First-principles data

At the r2SCAN meta-GGA level, CdPtAu6 (I4/mmm) shows a bulk modulus B of 153 GPa.
At the HSE06 hybrid DFT level, ordered Hf0.5Zr1.5MoSi2 (No. 8) shows a calculated energy gap of 0.00 eV.
According to HSE06 hybrid DFT, CrMnAl2 (No. 123) (remark: doubtful) has a min. optical phonon freq. at Γ (imag. as negative) of 153.7 cm⁻¹.
At the r2SCAN meta-GGA level, SrPb5Se6 (No. 12) shows an electron effective mass m* of 0.20 m₀.
According to PET-MAD-S 1.6 (machine-learned potential), Cs2SI2Br4 (No. 139) has an E_f of -1.03 eV per atom.
According to DFT (PBEsol), Mn4Co3Ni (No. 139) has a net magnetization of 2.11 μB/atom.
At the N12 level, PtN2 (No. 205) ((111)-plane biaxial strain: -1%) (remark: doubtful) shows an electron effective mass m* of 0.48 m₀.
According to PET-OMat-S (machine-learned potential), PdNi3Ge2 (No. 156) has an arithmetic mean of the Voigt and Reuss shear moduli of 29.46 GPa, a Hill-averaged Young's modulus of 82.95 GPa, an elastic modulus C11 of 231.0 GPa, an elastic modulus C12 of 183.1 GPa, an elastic modulus C13 of 117.7 GPa and an elastic modulus C33 of 145.8 GPa.
At the HSE06+D3(BJ) level, C2N2Se (No. 64) (pressure: 2 GPa) shows a cell volume per atom of 17.8 Å³ per atom. Experiment gives C2N2Se (Pbca) at ambient pressure a volume of 20.38 Å³/atom (diffraction).
At the DFT (PBEsol) level, murdochite-type Mg6MnO8 (+1% uniaxial strain parallel to [001]) shows a largest local magnetic moment (spin contribution) of 2.751 Bohr magnetons, a MAE (positive for easy axis) of 0.000 meV/atom, a magnetocrystalline anisotropy energy per unit volume (positive values favor an easy axis) of 0.000 MJ/m³, an energy relative to the unstrained structure of 0.602 meV/atom and a σ (uniaxial, tension positive) of 2.235 GPa.
According to DFT (PBEsol), CrB-type VB (No. 63) has a DOS within ~0.2 eV of E_F of 0.306 states/eV per atom and an average electron speed at the Fermi level of 4.021 10⁵ m/s.
At the MS2 level, ZrWMn4 (No. 216) shows a DOS within ~0.2 eV of E_F of 1.269 states/eV per atom.
At the r2SCAN+SOC level, Hf2TaRu (No. 123) shows a DOS within ~0.2 eV of E_F of 0.833 states/eV per atom.
At the DFT (PBEsol) level, K2PtBr6 (No. 128) shows a mass per unit volume of 4.688 g/cc, an average nearest-neighbor distance of 2.677 Å, a unit-cell parameter a of 7.048 Å, a lattice constant c of 10.73 Å and a Br-site bond distance averaged over the first neighbor shell of 2.475 Å. Measurements on K2PtBr6 (Fm-3m) find a density of 4.66 g/cm³.
At the DFT (PBEsol) level, NiAuIn4 (No. 123) shows a reflectivity at 589 nm of 62.78 %, a real part of the complex refractive index at 589 nm of 3.387, a 589 nm extinction coefficient of 4.142, a real part of the complex refractive index at 193 nm of 0.761 and a 193 nm extinction coefficient of 1.756.
According to HSE06 hybrid DFT, ZrNbIr10 (No. 12) has a cell volume per atom of 14.7 Å³ per atom.
At the r2SCAN+rVV10 level, Ir2Mo2Si3Ge (P4mm) shows a DOS within ~0.2 eV of E_F of 0.651 states/eV per atom.
According to DFT (PBEsol), CrRuPd6 (No. 123) has a mass per unit volume of 11.49 g/cc, an average nearest-neighbor distance of 2.714 Å, a unit-cell parameter a of 5.435 Å, a lattice constant c of 3.874 Å and a Ru-site bond length averaged over the 12 nearest neighbours of 2.723 Å.
According to SevenNet-0 (machine-learned potential), Na2SO3 (P21/c) has an E_f of -1.70 eV per atom. In the lab, Na2SO3 (P-3) shows a formation enthalpy of -1100.8 kJ/mol (298 K).
According to mBEEF, C6H28N6S6Ge2 (No. 2) (same cell size and shape as C6H28N6S6Sn2) has a calculated smallest valence-to-conduction band gap at the same k-point of 3.071 eV.
At the DFT (PBEsol) level, Ag2MgCl2Br2 (No. 65) shows an elastic-constant Debye temperature T_D of 172.7 K.
At the HSE06 hybrid DFT level, TlMgSbBr6 (No. 149) (pressure: 2 GPa) shows a cell volume per atom of 32.2 Å³ per atom.
According to SevenNet-l3i5 (machine-learned potential), alpha′-Ag3In (No. 221) (-1.2% uniaxial strain parallel to [110]) has a cell volume per atom of 19.1 Å³ per atom. In experiments on unstrained Ag3In (Pm-3m), the volume is 17.79 Å³/atom (diffraction).
According to r2SCAN meta-GGA, Cd2Sc3AlO8 (R-3m) has an E_f of -3.01 eV per atom.
At the r2SCAN+D3(BJ) level, Cl (No. 64) shows an electron effective mass m* of 3.02 m₀.
At the HSE06 hybrid DFT level, CrIn2Se2S2 (No. 74) (NM calculation) (remark: doubtful: it includes the strain energy of another functional's geometry) shows a total energy with respect to the ferromagnetically initialized calculation of 2355 meV per Cr atom.
According to DFT (PBEsol), Pt3Ir2PdNi6 (No. 25) has a DOS within ~0.4 eV of E_F of 1.500 states/eV per atom, a spin polarisation in the vicinity of the Fermi level of -27.06 % and a largest local magnetic moment (spin contribution) of 0.735 Bohr magnetons.
According to DD-r2SCANH, In2S3 (No. 11) has a calculated smallest valence-to-conduction band gap at the same k-point of 2.498 eV. In the lab, In2S3 (β, I41/amd) shows a smallest direct gap of 2.03 eV (300 K, optical).
At the DFT-LDA level, Pt3CuAl2 (No. 156) shows an E_f of -0.51 eV per atom.
According to DFT (PBEsol), Pb2CaB6O12 (No. 148) has a directional harmonic mean hole mass ⟨1/m_h*⟩⁻¹ of 1.622 m₀ and a median optical transition energy of 8.279 eV.
At the HSEsol level, BaSrSi4 (P6/mmm) (on the lattice of BaCaSi4) shows a calculated energy gap of 0.00 eV.
At the DFT (PBEsol) level, ordered InP0.4As0.6 (No. 119) ((110)-plane biaxial strain: +0.8%) shows a cell volume per atom of 27.3 Å³ per atom.